Computed values

compound; symmetry; case; measured; functional; remark; cell volume per atom [Å^3/atom]
Mn2PbP2; P63/mmc; -; -; rev-vdW-DF2; -; 16.4
cubic perovskite PbSnO3; -; -; PbSnO3 (Fd-3m): volume = 15.39 Å³/atom (diffraction); PBEsol; -; 13.5
CaCdO2; P4/mmm; -; -; SevenNet-l3i5 (machine-learned potential); -; 14.8
ZnSnO2; P4mm; -; -; rVV10; -; 17.4
4H-SiC; -; P63mc starting geometry; SiC (R3m): volume = 10.36 Å³/atom (diffraction); PET-OMat-S (machine-learned potential); -; 10.5
ZnCdSi2O6; Cm, #8; ε_biax = -0.75% in the (010) plane; -; PBEsol; -; 9.5
Ba2ZrPbO6; Fm-3m, #225; ε_biax = -2% in the (001) plane; -; PBE; -; 15.3
cubic perovskite CsCdF3; Pm-3m, #221; ε_biax = +1% in the (111) plane; -; PBEsol; -; 17.9
B2 TiFe; -; -; volume = 13.18 Å³/atom (diffraction); CHGNet 0.3.0 (machine-learned potential); -; 12.9
Ta3VO10; Pm; at 9 GPa; -; PET-OMAD-S (machine-learned potential); -; 12.2
In3NAs2; P3m1, #156; -; -; PBEsol; -; 23.6
HgZn2Sn; F-43m, #216; -; -; PBEsol; -; 20.3
In3GaN4; Pm, #6; ε_biax = +1% in the (010) plane; -; GFN1-xTB (tight binding); -; 16.3
Hf4S7Se; R3m, #160; -; -; BLYP; -; 24.9
Co2HfV2; I4/mmm, #139; -; -; PBEsol; -; 14.1
Ga2AlP3; P3m1, #156; P3m1 atomic arrangement with 17% mixed pairs; -; PET-MAD-S 1.6+D3(BJ) (machine-learned potential); -; 20.1
Hf2Zr3VN6; C2, #5; -; -; PBEsol; -; 11.2
R8 Si; R-3; -; Si (Fd-3m): volume = 20.02 Å³/atom (298 K, diffraction); PW91; -; 18.3
Na4CrO4; P-1, #2; -; -; PBE+U; -; 14.2
gray Se; -; -; volume = 27.10 Å³/atom (diffraction); rev-vdW-DF2; -; 25.6
MgNiFe4O8; R3m, #160; -; -; r2SCAN; -; 10.7
Ga7CCl12; R-3; at 8 GPa; -; SevenNet-0 (machine-learned potential); -; 18.9
B2NP; P-6m2, #187; -; -; LDA; -; 11.8
CuBi; P63/mmc; -; -; PBEsol; -; 20.8
Bi2Sb2Se3Te3; R3m, #160; -; -; PET-OMAD-S+D3(BJ) (machine-learned potential); -; 28.1
alpha-LiFeO2-type LiInO2; -; ε_biax = +3% in the (001) plane; -; PBEsol; -; 11.1
Mo4SSe7; P3m1; -0.5% biaxial strain in the (0001) plane; -; PET-OMat-S+D3(BJ) (machine-learned potential); -; 19.3
AuSbSSe; R3m; at 3 GPa; -; PBEsol; -; 25.9
VCoNiSi6; I4mm, #107; -; -; MACE-MPA-0 (machine-learned potential); -; 13.9
Tm2Dy2Ni4Sn7; I4/mmm, #139; -; -; PBE; -; 20.6
K2PbCdCl6; P4/mmm, #123; -; -; PBEsol; -; 31.5
Mn2FeNi; P2/m, #10; ε_biax = -1.6% in the (001) plane; -; PBE; doubtful; 11.0